| compound | space group | case | experiment | functional | remark | result |
|---|---|---|---|---|---|---|
| stishovite (O₂Si) | - | (001) facet, 5.4 Å thick | O2Si (phase not stated): mean surface energy = 0.287 J/m² (surface free energy in vacuo) | SevenNet-0 (machine-learned potential) | - | surface formation energy 0.68 J/m^2 |
| GeSiTa | P3₂12 | - | - | DFT (PBEsol) | - | a-axis lattice constant 4.853 Å; cell parameter along the c axis 6.645 Å; D_calc 10.35 g/cm^3; average nearest-neighbor distance 2.608 Å; separation of the closest pair of atoms 2.598 Å |
| ordered Hf₀.₂₅Zr₀.₅Ti₁.₂₅N | Amm2 | - | - | DFT (PBEsol) | - | mean bond length at the Hf site for 3-fold coordination 2.200 Å |
| CHf₂N | P4/mmm | - | - | DFT (r2SCAN) | - | electronic density of states near the Fermi level (within about 0.4 eV) 0.210 states/eV per atom; polycrystalline shear modulus in the Voigt-Reuss-Hill approximation 202.2 GPa; VRH Young's modulus 483.8 GPa; Poisson's ratio from the Hill-averaged bulk and shear moduli 0.196; polycrystalline longitudinal elastic wave velocity vl 6.363 km/s; transverse acoustic velocity vT in polycrystalline form 3.911 km/s |
| O₅Ta₂(010) surface | Pmmn | 6.5 Å thick | bulk O5Ta2 (Amm2): band gap = 4.0 eV (powder, diffuse reflectance) | DFT (PBE) | - | calculated energy gap 1.83 eV |
| As₄Be₃Y₂ | P-6m2 | - | - | WC | - | stiffness matrix element C44 24.30 GPa |
| beta-Sn3N4 | P63/m | (0001) surface, 6.9 Å film | bulk Sn3N4 (γ, spinel, Fd-3m): band gap = 1.55 eV | DFT (r2SCAN) | - | calculated lowest direct band-gap energy E_dir 0.609 eV |
| WC-type NV(11-20) surface | - | 9.5 Å thick | bulk NV (NaCl type, Fm-3m): band gap = 0 eV (a metal, no gap) | revPBE | - | calculated energy gap 0.00 eV |
| H₆Na₂Pt(110) surface | Fm-3m | 7.7 Å thick | - | SevenNet-l3i5 (machine-learned potential) | - | surface formation energy 0.17 J/m^2 |
| C₂HfSi(11-20) surface | R3m | 9.8 Å thick | - | DFT (LDA) | - | VBM depth below vacuum 4.04 eV |
| Li₂Te₄Zn₃ | P-43m | - | - | SevenNet-0 (machine-learned potential) | - | polycrystalline shear modulus in the Voigt-Reuss-Hill approximation 13.23 GPa; VRH Young's modulus 34.92 GPa; stiffness matrix element C11 45.05 GPa; stiffness matrix element C12 25.89 GPa; stiffness matrix element C44 16.42 GPa; ω_max(Γ) of the simulation cell 289.1 1/cm |
| LuO₆Y₃ | R3 | - | - | mBJ | - | calculated energy gap 6.36 eV |
| fluorite-type CoSi₂(111) surface | - | 6.1 Å thick | - | DFT (LDA) | - | surface formation energy 1.73 J/m^2 |
| B₂CLuNi₂(100) surface | I4/mmm | 6.9 Å thick | - | DFT (PBEsol) | doubtful: it includes the strain energy of another functional's geometry | surface formation energy 2.52 J/m^2 |
| GaLi₂Rh(110) surface | F-43m | 6.3 Å thick | - | MACE-MPA-0 (machine-learned potential) | - | surface formation energy 0.95 J/m^2 |
| NbW₂(10-10) surface | P-3m1 | 3.9 Å thick | - | DFT (PBEsol) | - | surface formation energy 3.58 J/m^2 |
| C | Ia-3 | Ga substituting for C, 1 in 32 | - | DFT (PBEsol) | doubtful: the moment doesn't fit the electron count, so bands are partly filled on this k-mesh | net spin magnetic moment per cell 0.792 Bohr magnetons; maximum local spin moment 0.227 Bohr magnetons |
| ordered Hf₀.₇₅Ti₀.₂₅N | Pm-3m | V_Ti[0] defect, 32 atoms per supercell | - | DFT (PBE) | - | electronic density of states near the Fermi level (within about 0.4 eV) 0.358 states/eV per atom |
| InCrFe2O4Cl4 | - | sheet | - | DFT (PBE) | not the ground state; doubtful | vacuum work function 5.95 eV |
| BiI | P-1 | Br_I defect (site 4 of 4), substitution level 1/16 | BiI (C2/m): band gap = 0.17 eV (roughly, a direct gap, at 80 K, by angle-resolved photoemission, on a single crystal) | r²SCAN+D3(BJ) | - | calculated widest band gap in the vicinity of the Fermi level 0.881 eV; calculated ε(lowest unoccupied) − ε(highest occupied) 0.881 eV |
| fluorite CdF2 | Fm-3m | (111) surface, 19.0 Å film | - | DFT (PBE) | - | surface formation energy 0.32 J/m^2 |
| Na2AuSn | F-43m | neutral Au vacancy, 32-atom cell | - | DFT (PBEsol) | - | avg. 1NN radial relaxation around the defect (+ outward, − inward) -0.011 Å; largest displacement magnitude among host-lattice atoms 0.132 Å |
| AlCNb₂ MAX phase(10-10) surface | P6₃/mmc | 13.5 Å thick | - | DFT (PBEsol) | doubtful: it includes the strain energy of another functional's geometry | surface formation energy 3.12 J/m^2 |
| ordered Hf₀.₅Zr₀.₂₅Ti₀.₂₅O₂ | Pmmm | - | - | DFT (r2SCAN) | - | E_f -3.69 eV/atom |